AgTlGeBr6 (P312, trigonal)
functional: HSE06 hybrid DFT
calculated band gap: 1.65 eV

NbVRuC (P-3m1, trigonal)
functional: DFT (PBEsol)
bulk modulus: 262 GPa

Sc6TaVO2 (Fm-3m)
functional: DFT (PBEsol)
net moment: 0.24 μB per atom

Sr2CAs2ClBr (Cm, monoclinic)
functional: SevenNet-0+D3(BJ) (machine-learned potential)
remark: doubtful: it relaxed to a cell whose proportions differ from the given one's by over 8%
volume: 26.8 Å³ per atom

MgHgCdS3 (Imm2, orthorhombic)
functional: r2SCAN+D3(BJ)-ATM
volume: 24.3 Å³ per atom

ZrGe (Cmcm, orthorhombic), -3% biaxial strain parallel to (001)
functional: r2SCAN meta-GGA
lowest optical phonon at the zone centre (negative if imaginary): 101.9 cm⁻¹

CaSnSi2O7 (C2, monoclinic)
functional: r2SCAN+D3(BJ)
lowest optical phonon at the zone centre (negative if imaginary): 87.97 cm⁻¹
mean electronic relative permittivity: 3.040
long-wavelength refractive index (mean over directions): 1.744

ScCdInO4 (R3m, rhombohedral)
functional: vdW-DF3-opt1
calculated band gap: 1.24 eV

TaPd2 (Immm, orthorhombic)
functional: r2SCAN+rVV10
density of states within about 0.2 eV of the Fermi level: 0.553 states/eV per atom
mean Fermi velocity: 5.470 10⁵ m/s

Cd4HgSeTe4 (I-4, tetragonal), uniaxial strain ∥ [110]: +2.4%
functional: HSE06 hybrid DFT
volume: 34.2 Å³ per atom

Ba2Cu3AgO4 (C2/m, monoclinic), external pressure of 3 GPa
functional: r2SCAN meta-GGA
remark: without LO-TO splitting
top optical phonon: 639 cm⁻¹

CaAl2Se4 (I-4, tetragonal)
functional: HSE06 hybrid DFT
calculated smallest direct gap: 4.043 eV
hole mass (harmonic mean over directions): 1.009 m_e
shear modulus (Hill average): 11.89 GPa
Young's modulus (Hill average): 30.67 GPa
elastic constant C11: 67.76 GPa
elastic constant C12: 18.69 GPa

V4W (R-3m), at 12 GPa
functional: PET-OMAD-S (machine-learned potential)
remark: without LO-TO splitting
top optical phonon: 283 cm⁻¹

Zr2MoCu (Fm-3m, cubic)
functional: DFT (PBEsol)
density of states within about 0.2 eV of the Fermi level: 0.733 states/eV per atom
mean Fermi velocity: 4.126 10⁵ m/s
shear modulus (Hill average): 54.84 GPa
Young's modulus (Hill average): 146.5 GPa
elastic constant C11: 205.4 GPa
elastic constant C12: 120.7 GPa

Cs2TiSe3 (Cmcm, orthorhombic)
functional: r2SCAN meta-GGA
remark: without LO-TO splitting
top optical phonon: 354 cm⁻¹

CsInCl2 (R-3m)
functional: r2SCAN meta-GGA
lowest optical phonon at the zone centre (negative if imaginary): 15.52 cm⁻¹
mean electronic relative permittivity: 3.188
long-wavelength refractive index (mean over directions): 1.786
birefringence (extraordinary less ordinary index): -0.069

Zn2SnSiAs3P (P1, triclinic)
functional: BEEF-vdW
volume: 23.8 Å³ per atom

CrSe2 (Cmcm, orthorhombic)
functional: TASK
remark: doubtful: a missing or small moment may come from starting with too little spin, or none
calculated band gap: 0.53 eV
observed: CrSe2 (1H (trigonal prismatic) monolayer, P63/mmc): band gap = 0.75 eV (monolayer, film, nanostructure, scanning tunneling spectroscopy)

Al2SSe2 (Cc, monoclinic), +1% biaxial strain parallel to (010)
functional: r2SCAN meta-GGA
lowest optical phonon at the zone centre (negative if imaginary): 73.15 cm⁻¹
mean electronic relative permittivity: 4.943
long-wavelength refractive index (mean over directions): 2.223

Ba3Fe2S6 (I4/mmm, tetragonal)
functional: HSE06 hybrid DFT
remark: not the ground state
calculated band gap: 0.00 eV

Y2BiO2 (I4/mmm, tetragonal), +1.2% biaxial strain parallel to (100)
functional: DFT (PBEsol)
density of states within about 0.2 eV of the Fermi level: 0.120 states/eV per atom
energy relative to the unstrained cell: 1.548 meV/atom
mean in-plane stress, positive in tension: 1.180 GPa

antifluorite Rb2Se
functional: WC
calculated band gap: 1.91 eV

GaB2NAs2 (P3m1, trigonal)
functional: r2SCAN meta-GGA
volume: 13.1 Å³ per atom

Sr2BiSbO6 (R-3, rhombohedral), external pressure of 8 GPa
functional: WC
calculated band gap: 2.43 eV